{"formula": "hexagonal lead telluride", "sg": "P63/mmc", "case": "uniaxially strained by -1.6% along [11-20]", "xc": "r2SCAN meta-GGA", "strain energy per atom [meV/atom]": 1.108, "σ (uniaxial, tension positive) [GPa]": -0.627}
{"formula": "tetragonal Al4PAs2Sb", "sg": "P-42m", "xc": "HSE06 hybrid DFT", "calculated energy gap [eV]": 1.26}
{"formula": "BeCdSn2P4", "sg": "I-4", "xc": "DFT (PBEsol)", "atomic volume [Å3/atom]": 22.2}
{"formula": "monoclinic Al2SnGeSe3S", "sg": "Cm", "xc": "DFT (PBEsol)", "atomic volume [Å3/atom]": 23.2}
{"formula": "tetragonal ZrRuCu2", "sg": "P4/mmm", "xc": "PET-OMat-S (machine-learned potential)", "remark": "without LO-TO splitting", "highest optical phonon frequency at Γ [cm⁻¹]": 229}
{"formula": "2H-zinc selenide", "case": "+1% [11-20] uniaxial strain, lateral dimensions fixed", "expt.": "unstrained ZnSe (zinc blende, F-43m): highest zone-centre phonon = 205 cm⁻¹ (powder, 300 K, Raman scattering)", "xc": "PBEsol+U", "remark": "without LO-TO splitting", "highest optical phonon frequency at Γ [cm⁻¹]": 211}
{"formula": "orthorhombic W3Rh5", "sg": "Amm2", "xc": "PET-MAD-S 1.6 (machine-learned potential)", "Hill shear modulus [GPa]": 117.4, "VRH-averaged elastic modulus E [GPa]": 305.8, "Hill-averaged Poisson ratio": 0.302, "polycrystalline P-wave velocity [km/s]": 5.186, "transverse acoustic velocity vT in polycrystalline form [km/s]": 2.763, "Debye temperature ΘD from the average sound velocity [K]": 377.9}
{"formula": "Na3As", "sg": "Pm-3m", "xc": "DFT (PBEsol)", "remark": "doubtful: the gap is so narrow that the bands may be inverted", "electron effective mass [mₑ]": 0.15}
{"formula": "monoclinic Te4As3PSe2", "sg": "Cm", "xc": "B1WC", "calculated energy gap [eV]": 0.86}
{"formula": "tetragonal CaMgZn2Cd", "sg": "I-4m2", "xc": "PET-MAD-S 1.6 (machine-learned potential)", "lowest q = 0 optical phonon frequency ν_opt (minus sign if imaginary) [cm⁻¹]": 101.1}
{"formula": "Hf2TiNbN4", "sg": "P2/m", "xc": "DFT (PBEsol)", "K0 [GPa]": 292}
{"formula": "orthorhombic RuIr5", "sg": "Cmmm", "case": "+3% biaxial strain in (001), no Poisson relaxation", "xc": "SevenNet-l3i5 (machine-learned potential)", "remark": "without LO-TO splitting", "highest optical phonon frequency at Γ [cm⁻¹]": 203}
{"formula": "cubic CrTiCoSi", "sg": "F-43m", "case": "lattice fixed to that of CrMnCoSi", "xc": "r2SCAN meta-GGA", "calculated energy gap [eV]": 0.00}
{"formula": "In3Sn", "sg": "I4/mmm", "xc": "r2SCAN meta-GGA", "mean Fermi velocity ⟨vF⟩ [10⁵ m/s]": 12.52, "isotropically averaged Drude plasma energy [eV]": 9.607, "unscreened plasma energy in the basal plane [eV]": 9.313, "unscreened plasma frequency along c [eV]": 10.17, "directionally averaged resistivity–mean free path product [10⁻¹⁶ Ω m²]": 7.902, "ρ0λ within the basal plane [10⁻¹⁶ Ω m²]": 8.278}
{"formula": "tetragonal Al2S2Te", "sg": "I41md", "xc": "r2SCAN+D4", "directional harmonic mean hole mass ⟨1/mh*⟩⁻¹ [mₑ]": 1.757, "largest normal-mode wavenumber at the simulation cell's Brillouin-zone center [cm⁻¹]": 483.9}
{"formula": "trigonal BiGaWO6", "sg": "P312", "xc": "r2SCAN+D3(BJ)", "remark": "without LO-TO splitting", "highest optical phonon frequency at Γ [cm⁻¹]": 799}